formula; symmetry; expt.; functional; calculated E_gap [eV]
TlCu2TaS4; Ama2, No. 40; -; r²SCAN+rVV10; 1.8
Na3LiGa4Te8; P-4, No. 81; -; r²SCAN+rVV10; 2.0
SnSbSe2Cl; R3m, No. 160; -; hybrid DFT (HSE06); 1.2
Tc3IrSi4; R3, No. 146; -; DFT (r2SCAN); 0.0
SnSiF6; P1, No. 1; -; hybrid DFT (HSE06); 6.3
AgGaGeSe4; I-4, No. 82; Ag0.5Ga0.5Ge0.5Se2 (alloy, I-42d): band gap 1.85 eV (optical absorption); hybrid DFT (HSE06); 2.3
SnICl; Pnma; -; HSE06+D3; 3.0
Nb2CI2; R-3m, No. 166; -; r²SCAN+rVV10; 0.0